DFT results

compound & symmetry & case & theory & remark & result & observed \\
\hline
TaW & Cmmm & - & WC & - & density of states within about 0.2 eV of the Fermi level 0.744 states/eV per atom; mean Fermi velocity 6.443 10⁵ m/s & - \\
HfNbCN & R3m & - & DFT (PBE) & - & formation energy -1.1 eV per atom & - \\
(1 0 1) Ni$_2$TlS$_2$ surface & I4/mmm & 3.6 Å thick film & DFT (PBEsol) & - & mean distance to the nearest neighbour 2.302 Å; distance between the film's outermost nuclei 2.484 Å; shortest distance between two atoms 2.074 Å & - \\
Ca$_2$MgCdF$_8$ & Pmm2 & - & DFT (r2SCAN) & - & mean electron effective mass 0.63 electron masses & - \\
InAlN$_2$ & R3m & neutral N-site vacancy (next to 1 Al), 28-atom cell, μ$_i$ = μ$_i$(pure element) & PET-OMat-S (machine-learned potential) & - & formation energy 1.1 eV & - \\
(1 0 0) AuCu$_2$Sn surface & Ama2 & 6.5 Å thick film & DFT (PBEsol) & - & surface energy 1.0 J/m² & - \\
Hg$_2$SSe & P3m1 & - & PBEsol+D3 & - & volume 27 Å³ per atom & - \\
low quartz (silicon(IV) oxide) & - & (0001) surface plane, 5.5 Å thick film & Vashishta (force field) & - & surface energy 0.4 J/m² & SiO2 (quartz, P3121): mean surface energy 0.78 J/m² (powder) \\
WSSe & Pm & 2D slab, N = 2 layers & PBE+D3(BJ) & doubtful & electron affinity 3.7 eV & - \\
SrIrP & P2$_1$3 & As substituting for P, dopant: As, 12.5% & DFT (PBEsol) & - & density of states within about 0.4 eV of the Fermi level 0.250 states/eV per atom & - \\
(1 1 0) cubic lithium iodide surface & - & 4.3 Å thick film & HSE06@PBE & - & calculated band gap 4.8 eV & bulk LiI (Fm-3m): optical gap 5.94 eV (lowest exciton peak) \\
w-BN & P63mc & (10-10) surface, 8.8 Å film & HSE06@PBE & - & ionization potential 7.2 eV & - \\
PbSi5Ge6 & P3m1 & Bi substituting for Ge (site 2 of 6), 1 in 18 & DFT (PBE) & - & substitution energy 1.3 eV & - \\
(0 0 1) GaAl$_2$ surface & Immm & 4.3 Å thick film & DFT (r2SCAN) & - & calculated band gap 0.0 eV & - \\
ZrWS$_4$ & - & 2D slab & HSEsol & doubtful: this k-mesh is coarse for a metal & work function 5.4 eV & - \\
zincite (zinc monoxide) & - & (10-10) surface plane, 14.2 Å thick film & DFT (PBE) & - & surface energy 0.9 J/m² & - \\
ZrTi$_3$O$_8$ & C222 & N substituting for O (site 2 of 3), 1 out of 24 & DFT (PBE) & - & substitution energy 5.0 eV & - \\
Si3C & R3m & (11-20) surface, 4.9 Å film & DFT (PBEsol) & - & surface energy 1.2 J/m² & - \\
(0 0 1) barium carbonate surface & Pnma & 13.3 Å thick film & DFT (LDA) & - & calculated smallest direct gap 3.681 eV & - \\
Hf3ZrN4 & Imm2 & (100) surface, 7.8 Å film & DFT (PBE) & doubtful: it includes the strain energy of another functional's geometry & surface energy 2.7 J/m² & - \\
KAgGeF$_6$ & F-43m & Sb substituting for Ge, 1 out of 4 & DFT (PBE) & - & lattice constant a 8.692 Å; mean distance from the doped site to its 6 nearest neighbours 2.054 Å; change in volume per atom 3.893 % & - \\
(11-20) ScZnInO$_4$ surface & R3m & 5.1 Å thick film & DFT (r2SCAN) & - & ionization potential 5.6 eV & - \\
(1 0 0) β-gallia surface & C2/m & 12.1 Å thick film & PBE0@PBE & - & ionization potential 8.8 eV & - \\
Zn$_2$SSe & R3m & - & PBE0@PBE & - & calculated widest gap near the Fermi level 3.321 eV; calculated gap between filled and empty levels 3.321 eV & - \\
Cu2AgTaSe4 & P-42m & - & DFT (PBE) & doubtful: it includes the strain energy of another functional's geometry & energy of mixing from Cu3TaSe4 and Ag3TaSe4 in the P-43m structure -6.898 meV/atom & - \\
(1 0 0) PdPtSi$_2$ surface & Pmn2$_1$ & 3.6 Å thick film & MACE-MPA-0 (machine-learned potential) & - & surface energy 1.1 J/m² & - \\
dibismuth tritelluride & R-3m & 2D slab, N = 2 layers & PBE+D3(BJ) & - & cleavage energy 0.5 J/m² & - \\
(0001) Pt$_2$Sn$_3$ surface & P6$_3$/mmc & 19.5 Å thick film & DFT (PBE) & doubtful: it includes the strain energy of another functional's geometry & surface energy 0.7 J/m² & - \\
Ge5C3 & P-43m & - & DFT (LDA) & - & volume 14 Å³ per atom & - \\
(1 0 0) Nb$_3$V surface & Pmma & 4.8 Å thick film & DFT (PBEsol) & - & work function 3.8 eV & - \\
rock-salt calcia & - & - & HSE06@PBE & - & calculated smallest direct gap 6.020 eV & smallest direct gap 6.88 eV (NaCl structure, 2 K, at X) \\
iron dichloride & R-3m & 2D slab, N = 4 layers & rev-vdW-DF2 & - & work function 5.7 eV & - \\